Simulation summary

Crystal; Space group; Case; Functional; Remark; Atomic volume [Å³ per atom]; measured
trigonal HgGeNAs; P3m1; -; LDA; -; 19; -
TaNbP2; Pc; -2% biaxial strain in the (001) plane; PBEsol; -; 15; -
tetragonal Fe5Co4Ni; P4/mmm; -; SevenNet-l3i5 (machine-learned potential); -; 11; -
orthorhombic ordered AgCoAl0.5Ga0.5O3; Pmm2; (001) in-plane biaxial strain of +2.4%; CHGNet 0.3.0 (machine-learned potential); "not the ground state; doubtful: it relaxed to a cell whose proportions differ from the given one's by over 8%"; 12; -
tetragonal ordered Hf0.5Zr0.5O2; P-4m2; (001) in-plane biaxial strain of +0.75%; PBE; -; 11; -
monoclinic Ge2BiSb3Te8; Cm; -; PBEsol; -; 32; -
PbSrTi2O6; P4/mmm; -; SevenNet-0 (machine-learned potential); -; 12; -
Sc2LaAlO6; R3; -; PBE; -; 12; -
cubic perovskite BaRuO3; Pm-3m; at 6 GPa; PBEsol; -; 12; BaRuO3 (R-3m) at ambient pressure: volume = 13.78 Å³/atom (diffraction)
Mg2HgIn2Pb; Pm; -; PBEsol; -; 24; -
BaPbZr2O6; Pmm2; -; MACE-MPA-0 (machine-learned potential); -; 15; -
ilmenite-type SnMnO3; R-3; -; revPBE; -; 13; volume = 12.02 Å³/atom (diffraction)
orthorhombic CsCuO2; Cmcm; -; SevenNet-0 (machine-learned potential); -; 23; volume = 21.59 Å³/atom (diffraction)
AlB4P5; Cm; -; PBE+D3(BJ); -; 13; -
rhombohedral ordered Rb0.5Li0.5TaO3; R3m; -; MACE-MPA-0 (machine-learned potential); -; 13; -
orthorhombic Ta3Mo5; Pmmm; (010) in-plane biaxial strain of -3%; PET-MAD-S 1.6 (machine-learned potential); -; 16; -